Computed values

Crystal & Symmetry & Case & Method & Remark & Result & expt. \\
\hline
ordered Ga0.2In0.8As0.2Sb0.8 & R3m & - & rMS-RPBEl & doubtful: it includes the strain energy of another functional's geometry & formation energy per atom -0.09 eV atom⁻¹ & - \\
GaAlO3 & R3m & - & GW (G₀W₀@PBE) & - & calculated Eg (direct) 5.044 eV & GaAlO3 (alloy, R-3c): band gap 6.45 eV (film, XPS energy-loss onset) \\
BaMgIn3 & I-4m2 & -0.75% uniaxial strain along [100] & BEEF-vdW & - & V/N 30.8 Å³ per atom & - \\
MgGeO3 & P4mm & - & r²SCAN+rVV10 & - & V/N 11.2 Å³ per atom & MgGeO3 (C2/c): volume 10.88 Å³/atom (293 K, diffraction) \\
C4H6Cl10Si4 & P-1 & - & rVV10 & - & lowest optical-branch frequency at the BZ center (negative for an imaginary mode) 38.56 1/cm & - \\
Ba2PtCuSb2 & P-6m2 & - & PBEsol & - & formation energy per atom -0.81 eV atom⁻¹ & - \\
alpha-CuGaO2 & - & +3.38% shear strain between [1-100] and [0001] & SOGGA11 & - & average electron effective mass 0.51 m0 & - \\
MgSc2GeO6 & P-6m2 & - & LDA+U & - & calculated VBM–CBM gap 1.72 eV & - \\
scheelite-type YVO4 & - & -3% uniaxial strain along [001] & PBEsol & doubtful & direction-averaged hole mass mh (harmonic mean) 2.091 m0 & - \\
C8H18N2Te4 & C2/m & at 2 GPa & r²SCAN+D3(BJ) & - & density 3.060 g/cm3; ⟨dNN⟩ 1.225 angstrom; minimum distance from C to its nearest neighbors 1.085 angstrom; distance from carbon to the furthest atom in its first coordination sphere 1.488 angstrom; volumetric change -19.89 % & - \\
ZrRh4Ga3 & R-3m & - & PBEsol & - & V/N 14.4 Å³ per atom & - \\
NiCuO6 & R-3 & on the lattice of NiCuF6 & r2SCAN & - & density of states N(E) averaged over approximately EF ± 0.2 eV 1.228 states/eV per atom & - \\
C7H9NO2S & P1 & at 1 GPa & SevenNet-0+D3(BJ) (machine-learned potential) & - & V/N 8.6 Å³ per atom & C7H9NO2S (P1) at ambient pressure: volume 10.14 Å³/atom (295 K, diffraction) \\
AlN & F-43m & +1.5% shear strain between [110] and [001] & r²SCAN+D3(BJ) & - & calculated Eg (direct) 4.903 eV & AlN (F-43m): smallest direct gap 5.93 eV (film, spectroscopic ellipsometry) \\
Bi2RuFeO6 & P4/mmm & - & r2SCAN & - & V/N 12.2 Å³ per atom & - \\
Ti5Si & R32 & - & WC & - & density of states N(E) averaged over approximately EF ± 0.2 eV 0.946 states/eV per atom & - \\
CuHfF6 & R-3 & - & r2SCAN & doubtful: it includes the strain energy of another functional's geometry & formation energy per atom -3.14 eV atom⁻¹ & - \\
C16H4F6P2Se2 & P-1 & - & PBEsol & - & direction-averaged hole mass mh (harmonic mean) 2.333 m0 & - \\
1T-SnS2 & - & - & rev-vdW-DF2 & - & formation energy per atom -0.51 eV atom⁻¹ & formation enthalpy -40 kcal/mol, or -0.578 eV/atom (berndtite) \\
LiTiPb2O6 & I4/m & - & SevenNet-0 (machine-learned potential) & - & V/N 12.1 Å³ per atom & - \\
CoAu3C6N6 & P-31m & - & HSE06 & doubtful: it includes the strain energy of another functional's geometry & formation energy per atom 0.37 eV atom⁻¹ & - \\
LaPd4Ga & Cmmm & - & r²SCAN-L & - & formation energy per atom -0.80 eV atom⁻¹ & - \\
GeBi2Te4 & R-3m & -1.2% uniaxial strain along [11-20] & HSE06 & - & calculated Eg (direct) 1.073 eV & unstrained GeBi2Te4 (R-3m): band gap 0.18 eV \\
Zr2WVS8 & Pmm2 & - & PBEsol+DMFT & - & largest lasting magnetic moment of any d shell in the paramagnetic regime 0.861 Bohr magnetons; largest instantaneous d-shell magnetic moment 1.890 Bohr magnetons; effective mass enhancement 1.662 & - \\